Computed values

* FeCo3Pt4Ni6 in Pm, no. 6: EAM (force field) polycrystalline shear modulus in the Voigt-Reuss-Hill approximation 57.10 GPa, Young's modulus (Voigt–Reuss–Hill average) 154.9 GPa, frequency of the highest optical mode at Γ in the computed cell 291.2 1/cm, formation energy referenced to the R-3m phases of Co2Pt2Ni3 and Fe2Pt2Ni3 -1.622 meV/atom, Poisson's ratio (Voigt–Reuss–Hill average) 0.356, longitudinal wave velocity of the polycrystalline aggregate 4.356 km/s
* Na2LaYTe2S2 in P2/m, no. 10: PET-OMat-S (machine-learned potential) polycrystalline shear modulus in the Voigt-Reuss-Hill approximation 19.35 GPa, Young's modulus (Voigt–Reuss–Hill average) 48.07 GPa, frequency of the highest optical mode at Γ in the computed cell 227.1 1/cm, Poisson's ratio (Voigt–Reuss–Hill average) 0.242, longitudinal wave velocity of the polycrystalline aggregate 3.713 km/s, isotropic aggregate VS 2.166 km/s
* post-perovskite calcium tin oxide: B3LYP polycrystalline shear modulus in the Voigt-Reuss-Hill approximation 68.80 GPa, Young's modulus (Voigt–Reuss–Hill average) 176.8 GPa, Poisson's ratio (Voigt–Reuss–Hill average) 0.285, longitudinal wave velocity of the polycrystalline aggregate 6.457 km/s, isotropic aggregate VS 3.541 km/s, θD from the mean sound velocity 506.2 K [experiment: CaSnO3 (Pnma): shear modulus = 89.3 GPa (powder, ultrasonic interferometry); CaSnO3 (orthorhombic, Pnma): longitudinal speed of sound = 6.97 km/s (polycrystal), transverse speed of sound = 4.02 km/s (polycrystal)]
* RuRh4Pt4 in I4/mmm: PET-OMat-S (machine-learned potential) polycrystalline shear modulus in the Voigt-Reuss-Hill approximation 109.8 GPa, Young's modulus (Voigt–Reuss–Hill average) 286.6 GPa, c11 397.7 GPa, c12 149.6 GPa, c13 185.6 GPa, c33 371.5 GPa
* TaNbRu in Fmm2: DFT (PBEsol) polycrystalline shear modulus in the Voigt-Reuss-Hill approximation 66.48 GPa, Young's modulus (Voigt–Reuss–Hill average) 182.8 GPa, formation energy referenced to the I4/mmm phases of Ta2Ru and Nb2Ru -2.261 meV/atom, Poisson's ratio (Voigt–Reuss–Hill average) 0.375, longitudinal wave velocity of the polycrystalline aggregate 5.088 km/s, isotropic aggregate VS 2.278 km/s
* LaYSi2 in Amm2, no. 38: MACE-MPA-0 (machine-learned potential) polycrystalline shear modulus in the Voigt-Reuss-Hill approximation 46.61 GPa, Young's modulus (Voigt–Reuss–Hill average) 114.2 GPa, frequency of the highest optical mode at Γ in the computed cell 312.6 1/cm, formation energy referenced to the Cmcm phases of LaSi and YSi 36.64 meV/atom, Poisson's ratio (Voigt–Reuss–Hill average) 0.225, longitudinal wave velocity of the polycrystalline aggregate 5.149 km/s
* Ti3Pt2NiSi3 in Imm2, no. 44: DFT (PBEsol) polycrystalline shear modulus in the Voigt-Reuss-Hill approximation 80.15 GPa, Young's modulus (Voigt–Reuss–Hill average) 208.7 GPa, Poisson's ratio (Voigt–Reuss–Hill average) 0.302, longitudinal wave velocity of the polycrystalline aggregate 5.971 km/s, isotropic aggregate VS 3.181 km/s
* LiSnAs in R-3m, no. 166: DFT (PBEsol) polycrystalline shear modulus in the Voigt-Reuss-Hill approximation 28.36 GPa, Young's modulus (Voigt–Reuss–Hill average) 70.01 GPa, c11 88.11 GPa, c12 33.10 GPa, c13 24.87 GPa
* MgZrPtPd in F-43m: EAM (force field) polycrystalline shear modulus in the Voigt-Reuss-Hill approximation 37.11 GPa, Young's modulus (Voigt–Reuss–Hill average) 103.6 GPa, c11 180.4 GPa, c12 156.9 GPa, c44 76.13 GPa, Poisson's ratio (Voigt–Reuss–Hill average) 0.395
* Zr2NiAsP in P6_3/mmc, no. 194: PET-OMat-S (machine-learned potential) polycrystalline shear modulus in the Voigt-Reuss-Hill approximation 73.83 GPa, Young's modulus (Voigt–Reuss–Hill average) 189.5 GPa, c11 255.3 GPa, c12 112.1 GPa, c13 100.0 GPa, c33 193.5 GPa
* Sr4NiPd3Se8 in C2/m, no. 12: SevenNet-0 (machine-learned potential) polycrystalline shear modulus in the Voigt-Reuss-Hill approximation 13.56 GPa, Young's modulus (Voigt–Reuss–Hill average) 35.98 GPa, frequency of the highest optical mode at Γ in the computed cell 227.2 1/cm, formation energy referenced to the Cmcm phases of SrPdSe2 and SrNiSe2 -0.429 meV/atom, Poisson's ratio (Voigt–Reuss–Hill average) 0.327, longitudinal wave velocity of the polycrystalline aggregate 3.120 km/s
* FrNa2Li2CuP2 in C2/m, no. 12: PET-MAD-S 1.6 (machine-learned potential) polycrystalline shear modulus in the Voigt-Reuss-Hill approximation 9.94 GPa, Young's modulus (Voigt–Reuss–Hill average) 25.88 GPa, frequency of the highest optical mode at Γ in the computed cell 566.3 1/cm, Poisson's ratio (Voigt–Reuss–Hill average) 0.302, longitudinal wave velocity of the polycrystalline aggregate 3.273 km/s, isotropic aggregate VS 1.743 km/s
* marcasite-type platinum dibismuthide: SevenNet-l3i5 (machine-learned potential) polycrystalline shear modulus in the Voigt-Reuss-Hill approximation 14.47 GPa, Young's modulus (Voigt–Reuss–Hill average) 40.98 GPa, Poisson's ratio (Voigt–Reuss–Hill average) 0.416, longitudinal wave velocity of the polycrystalline aggregate 2.857 km/s, isotropic aggregate VS 1.083 km/s, θD from the mean sound velocity 121.2 K [experiment: PtBi2 (cubic beta phase, Pa-3): Debye temperature = 199 K (single crystal, calorimetric, relaxation calorimetry)]
* TaNbVO6 in Cm, no. 8: SevenNet-l3i5 (machine-learned potential) polycrystalline shear modulus in the Voigt-Reuss-Hill approximation 52.29 GPa, Young's modulus (Voigt–Reuss–Hill average) 135.1 GPa, frequency of the highest optical mode at Γ in the computed cell 777.6 1/cm, formation energy referenced to the C2/m phases of Ta2VO6 and Nb2VO6 -0.139 meV/atom, Poisson's ratio (Voigt–Reuss–Hill average) 0.292, longitudinal wave velocity of the polycrystalline aggregate 5.478 km/s
* Sc10SbAs7Se2 in Pm, no. 6: PET-OMAD-S (machine-learned potential) polycrystalline shear modulus in the Voigt-Reuss-Hill approximation 52.13 GPa, Young's modulus (Voigt–Reuss–Hill average) 129.7 GPa, frequency of the highest optical mode at Γ in the computed cell 306.3 1/cm, formation energy referenced to the I4/m phases of Sc5Sb4Se and Sc5As4Se 12.13 meV/atom, Poisson's ratio (Voigt–Reuss–Hill average) 0.244, longitudinal wave velocity of the polycrystalline aggregate 5.475 km/s
* potassium fluorohafnate (K2HfF6) in P-62m, no. 189: SevenNet-l3i5 (machine-learned potential) polycrystalline shear modulus in the Voigt-Reuss-Hill approximation 23.04 GPa, Young's modulus (Voigt–Reuss–Hill average) 59.85 GPa, c11 87.00 GPa, c12 40.83 GPa, c13 17.62 GPa, c33 119.9 GPa
* La5PSb4 in I4/mmm, no. 139: PET-MAD-S 1.6 (machine-learned potential) polycrystalline shear modulus in the Voigt-Reuss-Hill approximation 33.76 GPa, Young's modulus (Voigt–Reuss–Hill average) 82.37 GPa, c11 89.60 GPa, c12 43.37 GPa, c13 13.07 GPa, c33 122.8 GPa
* SrCu3Ge2 in C2/m, no. 12: PET-OMAD-S (machine-learned potential) polycrystalline shear modulus in the Voigt-Reuss-Hill approximation 32.26 GPa, Young's modulus (Voigt–Reuss–Hill average) 84.55 GPa, Poisson's ratio (Voigt–Reuss–Hill average) 0.310, longitudinal wave velocity of the polycrystalline aggregate 4.148 km/s, isotropic aggregate VS 2.175 km/s, θD from the mean sound velocity 280.6 K
* Cs2MgFeH6 in P-3m1, no. 164: DFT (r2SCAN) polycrystalline shear modulus in the Voigt-Reuss-Hill approximation 13.30 GPa, Young's modulus (Voigt–Reuss–Hill average) 33.39 GPa, c11 36.55 GPa, c12 16.16 GPa, c13 0.21 GPa, c33 111.1 GPa
* ScSbS2 in C2/c, no. 15: PET-OMAD-S (machine-learned potential) polycrystalline shear modulus in the Voigt-Reuss-Hill approximation 14.57 GPa, Young's modulus (Voigt–Reuss–Hill average) 40.49 GPa, frequency of the highest optical mode at Γ in the computed cell 348.1 1/cm, Poisson's ratio (Voigt–Reuss–Hill average) 0.390, longitudinal wave velocity of the polycrystalline aggregate 4.397 km/s, isotropic aggregate VS 1.867 km/s
* CdIn2SnAs4 in I-42m: PET-OMat-S (machine-learned potential) polycrystalline shear modulus in the Voigt-Reuss-Hill approximation 22.73 GPa, Young's modulus (Voigt–Reuss–Hill average) 58.55 GPa, c11 65.34 GPa, c12 36.14 GPa, c13 36.53 GPa, c33 65.12 GPa
* La4SSe5 in Immm: DFT (PBEsol) polycrystalline shear modulus in the Voigt-Reuss-Hill approximation 21.56 GPa, Young's modulus (Voigt–Reuss–Hill average) 57.24 GPa, Poisson's ratio (Voigt–Reuss–Hill average) 0.328, longitudinal wave velocity of the polycrystalline aggregate 3.951 km/s, isotropic aggregate VS 2.001 km/s
* Ta3NbCr3 in P-6m2, no. 187: PET-OMat-S (machine-learned potential) polycrystalline shear modulus in the Voigt-Reuss-Hill approximation 85.97 GPa, Young's modulus (Voigt–Reuss–Hill average) 228.0 GPa, frequency of the highest optical mode at Γ in the computed cell 316.6 1/cm, formation energy referenced to the P6/mmm phases of Ta4Cr3 and Nb4Cr3 1.883 meV/atom, Poisson's ratio (Voigt–Reuss–Hill average) 0.326, longitudinal wave velocity of the polycrystalline aggregate 5.256 km/s
* CaMnRuSi2 in I-4m2, no. 119: PET-OMat-S (machine-learned potential) polycrystalline shear modulus in the Voigt-Reuss-Hill approximation 60.46 GPa, Young's modulus (Voigt–Reuss–Hill average) 152.1 GPa, c11 172.8 GPa, c12 60.57 GPa, c13 78.55 GPa, c33 160.1 GPa
* beta-manganese(II) selenide: DFT (r2SCAN) polycrystalline shear modulus in the Voigt-Reuss-Hill approximation 14.30 GPa, Young's modulus (Voigt–Reuss–Hill average) 39.56 GPa, c11 68.75 GPa, c12 50.48 GPa, c44 19.30 GPa, largest atomic spin magnetic moment 4.492 μB
* Hf2MoSi2 in P4/mbm, no. 127: PET-MAD-S 1.6 (machine-learned potential) polycrystalline shear modulus in the Voigt-Reuss-Hill approximation 121.6 GPa, Young's modulus (Voigt–Reuss–Hill average) 291.6 GPa, c11 336.3 GPa, c12 91.53 GPa, c13 81.95 GPa, c33 275.6 GPa
* TiNb3C2P2 in P3m1, no. 156: MACE-MPA-0 (machine-learned potential) polycrystalline shear modulus in the Voigt-Reuss-Hill approximation 129.8 GPa, Young's modulus (Voigt–Reuss–Hill average) 328.1 GPa, c11 372.4 GPa, c12 128.0 GPa, c13 176.3 GPa, c33 377.4 GPa
* Y4InSe2S in I4/mmm, no. 139: PET-MAD-S 1.6 (machine-learned potential) polycrystalline shear modulus in the Voigt-Reuss-Hill approximation 34.41 GPa, Young's modulus (Voigt–Reuss–Hill average) 89.57 GPa, c11 166.9 GPa, c12 30.46 GPa, c13 27.70 GPa, c33 171.4 GPa
* RuRhCoNi2 in Cm, no. 8: PET-OMat-S (machine-learned potential) polycrystalline shear modulus in the Voigt-Reuss-Hill approximation 103.5 GPa, Young's modulus (Voigt–Reuss–Hill average) 264.5 GPa, frequency of the highest optical mode at Γ in the computed cell 250.2 1/cm, formation energy referenced to the Cm phases of RuRhCo3 and RuRhNi3 7.855 meV/atom, Poisson's ratio (Voigt–Reuss–Hill average) 0.278, longitudinal wave velocity of the polycrystalline aggregate 5.669 km/s
* W2Cu3Pt9Ni2 in Fmm2, no. 42: EAM (force field) polycrystalline shear modulus in the Voigt-Reuss-Hill approximation 53.37 GPa, Young's modulus (Voigt–Reuss–Hill average) 147.8 GPa, frequency of the highest optical mode at Γ in the computed cell 232.6 1/cm, formation energy referenced to the P4/mmm phases of WPt6Ni and WCu6Ni -112.4 meV/atom, Poisson's ratio (Voigt–Reuss–Hill average) 0.385, longitudinal wave velocity of the polycrystalline aggregate 3.977 km/s
* Nb12Mo3W in I4/mmm, no. 139: SevenNet-l3i5 (machine-learned potential) polycrystalline shear modulus in the Voigt-Reuss-Hill approximation 24.55 GPa, Young's modulus (Voigt–Reuss–Hill average) 70.74 GPa, frequency of the highest optical mode at Γ in the computed cell 241.7 1/cm, formation energy referenced to the P4/mmm phases of Nb3Mo and Nb3W 2.820 meV/atom, Poisson's ratio (Voigt–Reuss–Hill average) 0.441, longitudinal wave velocity of the polycrystalline aggregate 4.999 km/s
* BaAg2GaGe in P4/nmm, no. 129: PET-OMAD-S (machine-learned potential) polycrystalline shear modulus in the Voigt-Reuss-Hill approximation 23.04 GPa, Young's modulus (Voigt–Reuss–Hill average) 61.25 GPa, c11 97.49 GPa, c12 28.44 GPa, c13 50.57 GPa, c33 84.94 GPa